Computed values

formula & symmetry & case & method & remark & result & experiment \\
\hline
ordered Si0.25Ge0.75S2 & P1 & - & rVV10 & - & calculated electronic band gap 1.97 eV & - \\
ordered In2STe1.5Se0.5 & P1 & - & PBEsol & - & mean atomic volume 31.1 Å3/atom & - \\
CuNi2AuN & P4/mmm & - & PET-OMat-S (machine-learned potential) & - & mean atomic volume 11.5 Å3/atom & - \\
aluminum thiophosphate & I-4 & - & LDA & - & conduction-band effective mass 0.63 m_e & - \\
chalcopyrite copper aluminum ditelluride & - & +3% biaxial strain in the (100) plane & PBEsol & - & lowest q = 0 optical phonon frequency ν_opt (minus sign if imaginary) 59.56 cm⁻¹ & - \\
K2NaLiSSe & Pmm2 & +0.5% biaxial strain in the (100) plane & r2SCAN & without LO-TO splitting & top zone-centre optical mode 301 cm⁻¹ & - \\
Mg4TaNbN6 & C2 & - & rVV10 & - & calculated electronic band gap 0.99 eV & - \\
hcp titanium & - & +1.8% shear strain between [0001] and [11-20] & MEAM (force field) & - & energy relative to the unstrained structure 0.750 meV atom⁻¹; τ 0.756 GPa & - \\
InAl2As3 & Imm2 & - & PBE0 & - & calculated electronic band gap 2.50 eV & - \\
La4GeP & P4/mmm & - & LDA & - & ΔEf -0.77 eV atom⁻¹ & - \\
BaMg2Zn2 & C2/m & - & MACE-MPA-0 (machine-learned potential) & - & mean atomic volume 27.3 Å3/atom & - \\
MoCu4 & R-3m & - & AM05 & doubtful: it includes the strain energy of another functional's geometry & ΔEf 0.17 eV atom⁻¹ & - \\
MoCuAl2 & P4/mmm & - & HSE06 & - & magnetic moment per atom 0.17 μ_B/atom & - \\
Co2MnNiB2 & Fmm2 & +1.5% shear strain between [001] and [100] & PBEsol & - & calculated electronic band gap 0.00 eV & - \\
LaLuZrGa2 & I-4m2 & at 2 GPa & PET-OMat-S (machine-learned potential) & - & mean atomic volume 24.2 Å3/atom & - \\
moganite (SiO2) & C2/c & +1% biaxial strain in the (010) plane & r2SCAN & - & lowest q = 0 optical phonon frequency ν_opt (minus sign if imaginary) 58.90 cm⁻¹; ε∞ (isotropic average) 2.350; polarization-averaged long-wavelength refractive index 1.533 & unstrained SiO2 (amorphous): electronic permittivity = 2.15 (high-frequency dielectric constant); unstrained SiO2 (quartz): refractive index = 1.544 (white light) \\
Ag2InGaO4 & P-6m2 & - & r²SCAN+D3(BJ) & - & conduction-band effective mass 0.34 m_e & - \\
Mg2NiCu & P4/mmm & - & PBEsol & - & ρ(300 K) 5.8 micro-ohm cm & - \\
HgPbTeSe & Pmm2 & - & PET-OMat-S (machine-learned potential) & - & mixing energy relative to HgPbSe2 and HgPbTe2 in the P-4m2 structure -1.595 meV atom⁻¹ & - \\
cadmium thiogallate & P-42m & - & HSE06 & doubtful & harmonic mean of the directional hole effective masses 0.852 m_e & CdGa2S4 (I-4): hole mass = 0.59 m_e (single crystal, 10 K, analysis of measured exciton spectra) \\
ordered LiIn0.5Ga0.5O2 & I-4 & - & PBEsol & - & ΔEf -1.88 eV atom⁻¹ & - \\
Sc4PS3 & Pm-3m & - & PET-OMAD-S (machine-learned potential) & - & mean atomic volume 17.3 Å3/atom & - \\
NbWS2Te2 & P-6m2 & - & LDA & - & mean density of states in a window of roughly ±0.2 eV centred on EF 0.828 states/eV per atom & - \\
Ba2HfZrO6 & Fm-3m & at 5 GPa & DD-r²SCANH & - & calculated electronic band gap 5.75 eV & - \\